DFT results

- Co3Cu2 intermetallic (space group P-3m1, trigonal), +3.6% [0001] uniaxial strain: LDA total magnetic moment per atom 0.9 Bohr magnetons per atom
- cubic perovskite YRh3B, (110)-plane biaxial strain: +4.5%: PBEsol mean density of states in a window of roughly ±0.2 eV centred on EF 0.717 states/eV per atom, strain energy per atom 56.71 meV per atom, mean in-plane normal stress in the tension-positive convention 13.39 GPa
- Mg2Sb3AsO12 (space group Cmm2, orthorhombic): r2SCAN conduction-band effective mass 0.30 m_e
- ordered Sn0.5Ge0.5Se, 2D sheet: HSE06 (remark: doubtful: the k-points may have missed a band edge, or a crossing of bands) theoretical direct band gap 1.487 eV
- L12 TaIr3 (space group Pm-3m, cubic), (001)-plane biaxial strain: +0.75%: CHGNet 0.3.0 (machine-learned potential) strain energy per atom 0.834 meV per atom, mean in-plane normal stress in the tension-positive convention 1.139 GPa
- ScTaO4 (scandium tantalum oxide) (space group P2_1, monoclinic): GW (G₀W₀@PBE) theoretical direct band gap 4.615 eV
- CdAs (cadmium arsenide) (space group Fm-3m, cubic): BLYP (remark: doubtful: it includes the strain energy of another functional's geometry) relative energy E_rel (reference: Pbca structure) 239.7 meV per atom
- Cd3HgZn2Se6 (cadmium mercury zinc selenide) (space group Cm, monoclinic), cell parameters taken from Cd3HgZn2S6: r2SCAN conduction-band effective mass 0.11 m_e
- MoSSe (space group P3m1, trigonal), (0001)-plane biaxial strain: +0.5%: PBE+D3(BJ) theoretical direct band gap 0.543 eV
- KNbO3 (space group P4mm), -0.75% uniaxial strain along [110]: PBEsol (remark: without LO-TO splitting) top zone-centre optical mode 593 1/cm; vs experiment: unstrained KNbO3 (orthorhombic perovskite, Amm2): highest zone-centre phonon = 600 cm⁻¹ (ceramic, 300 K, Raman)
- TaWNb2P4 (tantalum tungsten niobium phosphide) (space group Amm2, orthorhombic), cell parameters taken from TaWMo2P4: r2SCAN mean density of states in a window of roughly ±0.2 eV centred on EF 0.280 states/eV per atom
- ZnSnO2 (zinc tin oxide) (space group Pm, monoclinic), (001)-plane biaxial strain: -0.75%: SevenNet-0 (machine-learned potential) strain energy per atom 0.367 meV per atom, mean in-plane normal stress in the tension-positive convention -0.503 GPa
- VNbO4, sheet: LDA ΔHf -2.5 eV/atom
- CSi3O8 (space group Cmmm, orthorhombic): revTPSS conduction-band effective mass 0.48 m_e
- Ge2SnTiO6 (space group Pmm2, orthorhombic): PBE (remark: doubtful) reciprocal of the direction-averaged inverse hole effective mass 0.852 m_e
- PtGaAl (space group R-3m): PBEsol V/N 17 Å³/atom
- PbGeS2Se2, 2D sheet, biaxial in-plane strain ε = +0.8%: PBE theoretical band gap Eg 0.0 eV
- NaBiTi2O6 (sodium bismuth titanium oxide) (space group P4mm, tetragonal), (001) plane strained biaxially by +1.5%, remaining dimensions unchanged: LDA strain energy per atom 5.094 meV per atom, mean in-plane normal stress in the tension-positive convention 4.949 GPa
- PdHgPb4 (space group I422), -2% uniaxial strain along [001]: PBE mean density of states in a window of roughly ±0.2 eV centred on EF 0.412 states/eV per atom, strain energy per atom 1.627 meV per atom, σ_uniaxial (tensile > 0) -1.033 GPa
- Hg6SSe2Te3 (space group P3m1, trigonal): LDA (remark: doubtful: it includes the strain energy of another functional's geometry) ΔHf -0.2 eV/atom
- LiSbTe2 (space group R-3m, rhombohedral): PBE+D3 C33 58.35 GPa, C44 21.66 GPa, Voigt-Reuss-Hill Poisson ratio ν_VRH 0.244, longitudinal sound speed in the polycrystalline material 3.477 km s⁻¹, speed of sound (shear waves, polycrystal) 2.023 km s⁻¹, Debye temperature from elastic wave velocities 219.6 K
- CaCNSb (space group R3m, rhombohedral): HSEsol theoretical band gap Eg 0.7 eV
- Hf2Ti3N5 (space group I4/mmm), +1.5% uniaxial strain along [100]: r2SCAN mean density of states in a window of roughly ±0.2 eV centred on EF 0.367 states/eV per atom
- Hf6ReGa2 intermetallic (space group P-62m, hexagonal): PBEsol density ρ 13.37 g/cm^3, mean distance to the closest neighbouring atom 2.789 Å, lattice parameter a 7.732 Å, lattice constant c 3.352 Å, average distance from the Re site to its 6 nearest neighbors 2.652 Å
- α′-Ag3In: rev-vdW-DF2 (remark: doubtful) average electron speed at the Fermi level 12.35 10⁵ m/s
- calcite-type InBO3: PBEsol lowest ω_opt(Γ) (< 0 if imaginary) 149.5 1/cm, one-third of the trace of the high-frequency dielectric tensor 3.693, orientationally averaged refractive index in the long-wavelength limit 1.922, double refraction (ne − no) -0.135; vs experiment: refractive index = 1.7717 (at 643.8 nm, along c, minimum-deviation prism)
- B2 CoAl (space group Pm-3m, cubic), (001)-plane biaxial strain: +1%: EAM (force field) V/N 13 Å³/atom
- VN (vanadium nitride) (space group P6_3/mmc, hexagonal), (0001)-plane biaxial strain: -3%: r2SCAN ε⊥ (normal to the (0001) plane) 1.364 %
- gamma′-Ni3Al, 16 GPa: PBE mean density of states in a window of roughly ±0.2 eV centred on EF 0.877 states/eV per atom, average electron speed at the Fermi level 2.434 10⁵ m/s, spin polarisation near the Fermi level -29.44 %, largest atomic spin magnetic moment 0.216 μB; vs experiment: Ni3Al (cubic Cu3Au type (L1_2), Pm-3m) at ambient pressure: ordered moment = 0.075 μB (for Ni, magnetisation)
- Th5Sb3 (thorium antimonide) (space group P6_3/mcm, hexagonal), 4 GPa: AM05 theoretical band gap Eg 0.0 eV
- FePt2Ni5 (space group P4/mmm), +0.75% biaxial strain in the (001) plane: PBEsol V/N 12 Å³/atom
- FeCoNi intermetallic (space group I4mm, tetragonal): PBEsol V/N 11 Å³/atom